{"formula": "In2Ga2AsSc3N8", "sg": "Pm", "xc": "SevenNet-l3i5 (machine-learned potential)", "remark": "doubtful: it relaxed to a cell whose proportions differ from the given one's by over 8%", "average volume per atom [A^3/atom]": 14.1}
{"formula": "Co3Ge2SeS", "sg": "R3m", "xc": "WC", "average volume per atom [A^3/atom]": 14.0}
{"formula": "Ir2AlGa", "sg": "P4/mmm", "xc": "LDA", "average volume per atom [A^3/atom]": 13.3}
{"formula": "2H-Ge", "experimental value": "Ge (Fd-3m): volume = 22.63 Å³/atom (298 K, diffraction)", "xc": "LDA", "average volume per atom [A^3/atom]": 21.8}
{"formula": "GaAl4P3Sb2", "sg": "R3m", "xc": "PBEsol", "average volume per atom [A^3/atom]": 23.7}
{"formula": "Ga3B3As2N4", "sg": "Cm", "xc": "PBEsol", "average volume per atom [A^3/atom]": 11.1}
{"formula": "InAl2N3", "sg": "Cm", "xc": "PET-MAD-S 1.6 (machine-learned potential)", "average volume per atom [A^3/atom]": 11.9}
{"formula": "NiWO4", "sg": "P2/c", "experimental value": "volume = 10.65 Å³/atom (diffraction)", "xc": "PBE", "average volume per atom [A^3/atom]": 10.9}
{"formula": "Sr2HfTiO6", "sg": "I4/m", "xc": "LDA", "average volume per atom [A^3/atom]": 12.3}
{"formula": "GaAlInB5N8", "sg": "Pm", "xc": "PET-OMAD-S (machine-learned potential)", "average volume per atom [A^3/atom]": 8.2}
{"formula": "Cu8O2SeS", "sg": "F-43m", "xc": "MACE-MPA-0 (machine-learned potential)", "average volume per atom [A^3/atom]": 17.2}
{"formula": "ThSc3", "sg": "Pm-3m", "xc": "PBEsol", "average volume per atom [A^3/atom]": 25.3}
{"formula": "Hf5ZrC2N4", "sg": "Cmmm", "xc": "PET-MAD-S 1.6 (machine-learned potential)", "average volume per atom [A^3/atom]": 12.0}
{"formula": "InGaS2Te", "sg": "Imm2", "xc": "r2SCAN", "average volume per atom [A^3/atom]": 29.0}
{"formula": "Mg2CdO3", "sg": "C2/m", "xc": "PBEsol", "average volume per atom [A^3/atom]": 10.7}
{"formula": "WNb2VO8", "sg": "Pmmm", "xc": "PBE", "average volume per atom [A^3/atom]": 11.5}
{"formula": "2H-VS2", "xc": "PBE+D3(BJ)", "average volume per atom [A^3/atom]": 16.5}
{"formula": "zinc-blende AlSb", "experimental value": "volume = 28.86 Å³/atom (diffraction)", "xc": "PBEsol", "average volume per atom [A^3/atom]": 29.2}
{"formula": "HfSiO4", "sg": "F-43m", "experimental value": "HfSiO4 (I41/amd): volume = 10.73 Å³/atom (diffraction)", "xc": "PBE", "average volume per atom [A^3/atom]": 23.8}
{"formula": "ZnTe", "sg": "F-43m", "experimental value": "volume = 28.22 Å³/atom (diffraction)", "xc": "PBE", "average volume per atom [A^3/atom]": 29.5}
{"formula": "ZrSeTe", "sg": "P3m1", "xc": "PBE+D3(BJ)", "average volume per atom [A^3/atom]": 26.5}
{"formula": "AlAg", "sg": "P4/mmm", "experimental value": "AlAg (R-3m): volume = 17.18 Å³/atom (diffraction)", "xc": "PBE+D3(BJ)", "average volume per atom [A^3/atom]": 16.2}
{"formula": "MoSiC2", "sg": "P6_3mc", "xc": "PBE", "average volume per atom [A^3/atom]": 11.7}
{"formula": "CdZnTe2", "sg": "P3m1", "xc": "bond-order (force field)", "average volume per atom [A^3/atom]": 30.7}
{"formula": "Tl6NbAsSe8", "sg": "P-43m", "xc": "PBE", "average volume per atom [A^3/atom]": 32.2}
{"formula": "ZnSnCTe", "sg": "R3m", "xc": "WC", "average volume per atom [A^3/atom]": 21.8}
{"formula": "MnCo3PtNi3", "sg": "P-4m2", "xc": "MACE-MPA-0 (machine-learned potential)", "average volume per atom [A^3/atom]": 11.8}
{"formula": "Sn2Sb2Se5", "sg": "Cm", "xc": "PET-MAD-S 1.6 (machine-learned potential)", "average volume per atom [A^3/atom]": 29.1}
{"formula": "Pb4Te3Se", "sg": "Pm-3m", "xc": "PBEsol", "average volume per atom [A^3/atom]": 32.2}
{"formula": "Ge3SSeTe", "sg": "Cm", "xc": "PBEsol", "average volume per atom [A^3/atom]": 22.3}
{"formula": "cubic SrSnO3", "sg": "Pm-3m", "experimental value": "SrSnO3 (Pnma): volume = 13.07 Å³/atom (diffraction)", "xc": "LDA", "average volume per atom [A^3/atom]": 13.1}
{"formula": "A15 Nb3Au", "experimental value": "volume = 17.73 Å³/atom (diffraction)", "xc": "PBEsol", "average volume per atom [A^3/atom]": 17.3}